{"compound": "Cu3TeS3Cl", "space_group": "R3m", "system": "biaxially strained by -0.5% in the (11-20) plane", "method": "DFT (PBE)", "remark": "doubtful", "mean electronic relative permittivity": 10.33, "long-wavelength refractive index (mean over directions)": 3.214}
{"compound": "ZnCd5S6", "space_group": "P3m1", "system": "biaxially strained by +0.5% in the (0001) plane", "method": "DFT (PBEsol)", "remark": "doubtful", "mean electronic relative permittivity": 6.252, "long-wavelength refractive index (mean over directions)": 2.500}
{"compound": "MoWS2Se2", "space_group": "P-6m2", "system": "+1.5% [1-100] uniaxial strain", "method": "PBE+D3(BJ)", "remark": "doubtful", "mean electronic relative permittivity": 13.11, "long-wavelength refractive index (mean over directions)": 3.620}
{"compound": "4H-GaSe", "system": "biaxially strained by +1.2% in the (0001) plane", "method": "r2SCAN+D3(BJ)-ATM", "remark": "doubtful", "mean electronic relative permittivity": 6.787, "long-wavelength refractive index (mean over directions)": 2.605, "lab value": "unstrained GaSe (phase not stated): electronic permittivity = 7.443 (high frequency), refractive index = 3 (at 514 nm, coarsely rounded value)"}
{"compound": "CdS", "space_group": "P63/mmc", "system": "-1% uniaxial strain along [11-20]", "method": "DFT (PBEsol)", "remark": "doubtful", "mean electronic relative permittivity": 9.918, "long-wavelength refractive index (mean over directions)": 3.149, "lab value": "unstrained CdS (phase not stated): refractive index = 2.5 (average over directions); unstrained CdS (wurtzite, P63mc): electronic permittivity = 5.31"}
{"compound": "SnGeO4", "space_group": "Cmmm", "method": "DFT (PBE)", "remark": "doubtful", "mean electronic relative permittivity": 4.905, "long-wavelength refractive index (mean over directions)": 2.215}
{"compound": "AlYIn2N4", "space_group": "Pm", "method": "DFT (PBEsol)", "remark": "doubtful", "mean electronic relative permittivity": 8.043}
{"compound": "wurtzite GaP", "system": "+1.5% [1-100] uniaxial strain", "method": "DFT (PBEsol)", "remark": "doubtful", "mean electronic relative permittivity": 10.43, "long-wavelength refractive index (mean over directions)": 3.229, "lab value": "unstrained GaP (F-43m): refractive index = 3.0137 (at 4000 nm, minimum deviation); unstrained GaP (zincblende, F-43m): electronic permittivity = 9.11 (300 K, derived from refractive index data)"}
{"compound": "PtCs2C2", "space_group": "P-3m1", "method": "DFT (PBEsol)", "remark": "doubtful", "mean electronic relative permittivity": 7.799, "long-wavelength refractive index (mean over directions)": 2.793}
{"compound": "c-BAs", "method": "DFT-LDA", "mean electronic relative permittivity": 9.647, "long-wavelength refractive index (mean over directions)": 3.106, "birefringence (extraordinary less ordinary index)": 0.000, "lab value": "refractive index = 3.04 (at 908 nm, Fabry-Perot interference)"}
{"compound": "InGa3N4", "space_group": "C2/m", "method": "DFT (PBE)", "remark": "doubtful", "mean electronic relative permittivity": 9.643, "long-wavelength refractive index (mean over directions)": 3.105}
{"compound": "GaN", "space_group": "P63/mmc", "method": "DFT (PBE)", "mean electronic relative permittivity": 8.713, "long-wavelength refractive index (mean over directions)": 2.952, "lab value": "GaN (P63mc): electronic permittivity = 5.35; GaN (wurtzite, P63mc): refractive index = 2.29 (at 1240 nm)"}
{"compound": "ZrO2", "space_group": "Ccce", "system": "constrained to the TiO2 lattice", "method": "r2SCAN meta-GGA", "mean electronic relative permittivity": 5.116, "long-wavelength refractive index (mean over directions)": 2.262, "lab value": "unstrained ZrO2 (phase not stated): electronic permittivity = 4.8 (refractive index squared), refractive index = 2.2 (average index)"}
{"compound": "zincblende CdSe", "system": "constrained to the CdS lattice", "method": "DFT (PBEsol)", "remark": "doubtful", "mean electronic relative permittivity": 8.473, "lab value": "unstrained CdSe (P63mc): electronic permittivity = 6"}
{"compound": "rutile GeO2", "space_group": "P42/mnm", "system": "+2% biaxial strain in the (001) plane, other dimensions held", "method": "DFT (PBE)", "remark": "doubtful", "mean electronic relative permittivity": 4.790, "long-wavelength refractive index (mean over directions)": 2.189, "lab value": "unstrained GeO2 (P42/mnm): electronic permittivity = 4.1 (in the basal plane); unstrained GeO2 (tetragonal, rutile, P42/mnm): refractive index = 2.05"}
{"compound": "CsCl-type CsBr", "space_group": "Pm-3m", "method": "DFT (PBEsol)", "mean electronic relative permittivity": 3.183, "lab value": "electronic permittivity = 2.78"}
{"compound": "CsCl-type RbBr", "space_group": "Pm-3m", "method": "PBE+D3(BJ)", "mean electronic relative permittivity": 2.910, "long-wavelength refractive index (mean over directions)": 1.706, "birefringence (extraordinary less ordinary index)": 0.000, "lab value": "RbBr (Fm-3m): electronic permittivity = 2.36, refractive index = 1.532 (at 2000 nm)"}
{"compound": "TaK2SbO6", "space_group": "Fm-3m", "method": "DFT-LDA", "mean electronic relative permittivity": 4.531, "long-wavelength refractive index (mean over directions)": 2.128, "birefringence (extraordinary less ordinary index)": 0.000}
{"compound": "Li3Cl2F", "space_group": "I4/mmm", "method": "PBE+D3(BJ)", "mean electronic relative permittivity": 2.682, "long-wavelength refractive index (mean over directions)": 1.638, "birefringence (extraordinary less ordinary index)": -0.043}
{"compound": "β-Mg3As2", "space_group": "P-3m1", "system": "+2% biaxial strain in (10-10), no Poisson relaxation", "method": "DFT (PBEsol)", "remark": "doubtful", "mean electronic relative permittivity": 11.62, "long-wavelength refractive index (mean over directions)": 3.409}
{"compound": "Cd2SSe", "space_group": "R3m", "method": "DFT (PBEsol)", "remark": "doubtful: two programs disagree under PBEsol", "mean electronic relative permittivity": 7.133, "long-wavelength refractive index (mean over directions)": 2.671, "lab value": "Cd2SSe (alloy, P63mc): refractive index = 2.35 (film, transmission)"}
{"compound": "BiCaS2F", "space_group": "P4/nmm", "method": "PBE+D3(BJ)", "remark": "doubtful", "mean electronic relative permittivity": 12.58, "long-wavelength refractive index (mean over directions)": 3.547}
{"compound": "B3Sb2As", "space_group": "Imm2", "method": "DFT (PBEsol)", "remark": "doubtful", "mean electronic relative permittivity": 11.07, "long-wavelength refractive index (mean over directions)": 3.327}
{"compound": "Ag2GaAlO4", "space_group": "C2/m", "method": "DFT (PBEsol)", "remark": "doubtful", "mean electronic relative permittivity": 6.151, "long-wavelength refractive index (mean over directions)": 2.480}